formula & symmetry & system & measured & theory & remark & result \\
\hline
SrHOBr & P63mc & - & - & r2SCAN+D3(BJ) & - & calculated electronic band gap 5.07 eV \\
Y$_2$NiZn & P4/mmm & - & - & r2SCAN-L & - & formation enthalpy -0.38 eV per atom \\
MgCdZn$_2$O$_4$ & I-42m & - & - & MACE-MPA-0 (machine-learned potential) & - & elastic stiffness constant C$_{44}$ 52.42 GPa; Poisson's ratio (Voigt–Reuss–Hill average) 0.360; longitudinal sound velocity v$_l$ (polycrystalline) 5.445 km s⁻¹; S-wave velocity of the polycrystalline material 2.549 km s⁻¹; θ$_D$ from the mean sound velocity 360.0 K \\
Li$_2$SnF$_6$ & P321 & under biaxial strain of +1% in the (10-10) plane & - & DFT (PBEsol) & - & average electron effective mass 0.78 m_e \\
CaN$_6$ & Fddd & under biaxial strain of -3.6% in the (100) plane & - & hybrid DFT (HSE06) & - & calculated electronic band gap 4.58 eV \\
GaB3N3As & P3m1 & - & - & GFN1-xTB (tight binding) & - & G$_{VRH}$ 100.9 GPa; modulus of elasticity (Hill average) 256.1 GPa; elastic stiffness constant C$_{11}$ 303.6 GPa; elastic stiffness constant C$_{12}$ 130.0 GPa; elastic stiffness constant C$_{13}$ 95.66 GPa; elastic stiffness constant C$_{33}$ 420.0 GPa \\
TaRhAu & I4mm & - & - & DFT (r2SCAN) & - & density 16.29 g cm⁻³; average nearest-neighbor distance 2.710 angstrom; length of lattice vector a 3.367 angstrom; c 8.649 angstrom; average nearest-neighbor distance at the 14-coordinate Ta site 2.957 angstrom \\
CoAg$_2$Al$_2$ & Imm2 & - & - & PET-OMat-S (machine-learned potential) & - & incompressibility 98 GPa \\
Hf$_2$Pt$_6$C & Fm-3m & - & - & vdW-DF3-opt2 & - & V/N 15.5 A^3/atom \\
Rb$_2$SeI$_6$ & Fm-3m & - & - & DFT (PBEsol) & - & n$_e$ − n$_o$ 0.000 \\
YbB$_{12}$ & Fm-3m & using the PuB$_{12}$ cell parameters & - & DFT (r2SCAN) & without LO-TO splitting & highest-frequency Γ mode without LO–TO splitting 1057 cm^-1 \\
CaPdSn$_2$ & Cmcm & - & - & PET-OMat-S (machine-learned potential) & - & V/N 23.8 A^3/atom \\
Mg$_3$Be$_3$Se$_5$Te & P3m1 & - & - & TM & - & average electron effective mass 0.39 m_e \\
CaPbP$_2$O$_8$ & C2/c & - & - & DFT (PBEsol) & - & density 4.560 g cm⁻³; average nearest-neighbor distance 1.653 angstrom; length of lattice vector a 16.57 angstrom; b-axis lattice constant 5.372 angstrom; c 8.106 angstrom; β angle of the conventional unit cell 118.0 deg \\
Mg$_2$Hg$_3$ZnS$_6$ & P3m1 & at 2 gigapascals & - & DFT (PBEsol) & - & hole conductivity effective mass (directional harmonic mean) 0.284 m_e \\
Ta$_4$CoRh & F-43m & - & - & DFT (r2SCAN) & not the ground state; doubtful & formation enthalpy 0.57 eV per atom \\
PtCuGaAl & F-43m & - & - & HSEsol+SOC & - & mean density of states in a window of roughly ±0.2 eV centred on E$_F$ 0.184 states/eV per atom; mean Fermi velocity ⟨v$_F$⟩ 12.93 10⁵ m/s \\
Cd$_2$Pb$_4$I$_{11}$Br & Pm & - & - & rVV10 & - & incompressibility 18 GPa \\
Rb$_2$AgAuH$_6$ & I4/mmm & - & - & WC & doubtful & average electron effective mass 0.79 m_e \\
MnAu6Ag2 & C2/m & +1.2% biaxial strain in the (100) plane & - & MGGAC & - & magnetization M 0.50 μB per atom \\
Hf$_3$Rh$_2$PdAl$_3$ & P-62m & - & - & DFT (PBEsol) & - & mean density of states in a window of roughly ±0.2 eV centred on E$_F$ 0.476 states/eV per atom \\
Ru$_3$Ir$_4$Co & Amm2 & -1.5% [100] uniaxial strain & - & MACE-MPA-0 (machine-learned potential) & - & strain energy 4.169 meV/atom; applied uniaxial stress (σ > 0 for tension) -6.386 GPa \\
Mg$_7$NiO$_8$ & P4/mmm & - & - & PBEsol+DMFT & - & maximum long-time d-shell magnetic moment in the paramagnetic phase 1.878 μB; max. instantaneous d moment 1.909 μB \\
CaCo$_2$Ge$_2$ & I4/mmm & - & - & hybrid DFT (HSE06) & - & V/N 15.8 A^3/atom \\
Sn$_2$Ge$_3$Si$_3$ & Amm2 & - & - & hybrid DFT (HSE06) & - & calculated minimum direct band gap 0.442 eV \\
Ta$_5$Mo$_2$ & C2/m & - & - & hybrid DFT (HSE06) & - & formation enthalpy -0.17 eV per atom \\
cubic antiperovskite Ca$_3$GeO & - & under biaxial strain of +3% in the (001) plane & unstrained Ca3GeO (Pm-3m): volume 21.14 Å³/atom (diffraction) & DFT (PBEsol) & - & V/N 21.5 A^3/atom \\
LiBaCa3B3N6 & R-3m & on the lattice of LiBaSr3B3N6 & - & hybrid DFT (HSE06) & - & calculated electronic band gap 3.28 eV \\
Fe$_4$CoGa$_5$ & P4/mmm & under biaxial strain of +2% in the (001) plane & - & SevenNet-l3i5 (machine-learned potential) & - & V/N 12.4 A^3/atom \\
Mn$_3$Al$_2$Si & Cmmm & - & - & hybrid DFT (HSE06) & doubtful & formation enthalpy -0.07 eV per atom \\
hexagonal close-packed Li & - & - & Li (Im-3m): bulk modulus 11.6 GPa (experimental value quoted from Kittel's table) & DFT (PBEsol) & - & incompressibility 14 GPa \\
Ti$_2$V$_2$C$_3$ & R3m & - & - & rev-vdW-DF2 & - & mean density of states in a window of roughly ±0.2 eV centred on E$_F$ 0.507 states/eV per atom \\